Simulation summary

[r2SCAN+U+rVV10] KMoOCl4 (space group P21/c): average volume of potassium atoms by Bader partitioning = 21.2 Å^3, average volume of molybdenum atoms by Bader partitioning = 11.7 Å^3, average volume of oxygen atoms by Bader partitioning = 17.6 Å^3, average volume of chlorine atoms by Bader partitioning = 29.4 Å^3
[r2SCAN+rVV10] Tl2BeCl4 (space group P21/m): hull distance = 0.0 meV/atom, atomisation energy per atom = 3.45 eV/atom, density ρ = 5.13 g/cm^3, ΔHf (incl. SOC) = -1.423 eV/atom
[r2SCAN meta-GGA] Zn2PtSc8 (space group C2/m): number of 3d electrons per scandium atom in filled states = 1.9, Sc 3d-band center vs. EF (occupied states) = -1.47 eV, number of 5d electrons per platinum atom in filled states = 8.9, Pt 5d-band center vs. EF (occupied states) = -4.22 eV, number of 3d electrons per zinc atom in filled states = 9.9, Zn 3d-band center vs. EF (occupied states) = -7.41 eV
[r2SCAN meta-GGA] RuLaC2 (space group Amm2): Vzz(La) = -8.49 ×10²¹ V/m², electric field gradient asymmetry η at the lanthanum nucleus = 0.20, magnitude of CQ(La) = 42.3 MHz, highest-frequency La NQR line = 9.02 MHz, Vzz(Ru) = 13.6 ×10²¹ V/m², electric field gradient asymmetry η at the ruthenium nucleus = 0.87
[HSE06 hybrid DFT] NiTeS (space group P3m1): theoretical bandgap = 0.00 eV
[r2SCAN meta-GGA] IrNdSi (space group P213): R(450 nm) = 49 %, R(550 nm) = 50 %, R(633 nm) = 54 %, R(650 nm) = 54 %
[r2SCAN+rVV10] La6SiP2Te3 (space group C2/m): stiffness matrix element C44 = 66.2 GPa, stiffness matrix element C55 = 31.8 GPa, stiffness matrix element C66 = 26.0 GPa, stiffness matrix element C15 = 18.9 GPa, stiffness matrix element C25 = -10.9 GPa, stiffness matrix element C35 = -8.8 GPa
[r2SCAN+U] BaMn2F6 (space group P-31m): average electron effective mass = 0.54 mₑ
[r2SCAN meta-GGA] Ba2Mg3In2 (space group C2/m): bulk modulus B0 = 28 GPa
[r2SCAN meta-GGA] PdNi2Hf2 (space group P4/mbm): electronic DOS at the Fermi energy = 0.61 per eV per atom
[r2SCAN+rVV10] Cd6Sr11Sb12 (space group C2/m): theoretical lowest direct bandgap = 0.58 eV, theoretical electronic band gap Eg with SOC included = 0.41 eV
[r2SCAN meta-GGA] ErNaS2 (space group R-3m): electron effective mass in the ab plane = 0.48 mₑ, conduction-band effective mass along c = 0.72 mₑ
[r2SCAN meta-GGA] Mn4CrTi3 (space group P4/mmm): R(450 nm) = 46 %, R(550 nm) = 44 %, R(633 nm) = 47 %, R(650 nm) = 49 %
[r2SCAN meta-GGA] Ca4Sr3Ba (space group Pmn21): bulk modulus B0 = 13 GPa
[r2SCAN meta-GGA] Al4Pu4O11 (space group Pm): me*[010] = 6.4 mₑ, electron effective mass at 13° from the c axis = 10 mₑ, me* at 13° from the (100) plane normal = 12 mₑ
[r2SCAN meta-GGA] SnTcF6 (space group R-3), 119Sn Mössbauer spectrum: isomer shift at Sn nuclei (CaSnO3 or SnO2 standard) = 4.60 mm/s, tin quadrupole splitting Δ = 0.16 mm/s, Vzz(Sn) = -1.92 ×10²¹ V/m², electric field gradient asymmetry η at the tin nucleus = 0.00
[r2SCAN with spin–orbit coupling] CuBiS2 (space group Pm): valence-band spin splitting Δv = 26 meV, conduction-band spin splitting = 10 meV
[HSE06 hybrid DFT] cubic Mn7PbO12: magnitude of the largest Mn magnetic moment within atomic spheres = 3.43 μB; vs observed: Mn7PbO12 (R-3): ordered moment = 3.64 μB (for Mn, the largest of three sites' main Fourier components, at 1.5 K, by neutron diffraction, on a powder)
[r2SCAN+rVV10] As2Te (space group P-3m1): ε″ (interband, 3 eV) = 15, ε″ (interband, 5 eV) = 5.1
[r2SCAN meta-GGA] Ta2O5 (space group C2/m): stiffness matrix element C44 = 65.4 GPa, stiffness matrix element C55 = 61.9 GPa, stiffness matrix element C66 = 21.0 GPa, stiffness matrix element C15 = -5.2 GPa, stiffness matrix element C25 = -5.1 GPa, stiffness matrix element C35 = 17.0 GPa
[r2SCAN meta-GGA] BaPd2In2Ga (space group P4/mmm): C_abs/V of a small sphere in water (400–700 nm) = 25 μm²/μm³, C_abs/V of a small sphere in water (700–1350 nm) = 6.1 μm²/μm³
[r2SCAN meta-GGA] CuCaBa3 (space group Pm-3m): average volume per atom = 52.0 Å³/atom
[HSE06 hybrid DFT] PuO4H2 (space group C2/m): theoretical lowest direct bandgap = 3.15 eV
[r2SCAN meta-GGA] ZnTi2ScC (space group P4/mmm): Vzz(Sc) = -8.51 ×10²¹ V/m², electric field gradient asymmetry η at the scandium nucleus = 0.00, magnitude of CQ(Sc) = 45.3 MHz, highest-frequency Sc NQR line = 9.70 MHz, Vzz(Ti) = -13.6 ×10²¹ V/m², electric field gradient asymmetry η at the titanium nucleus = 0.14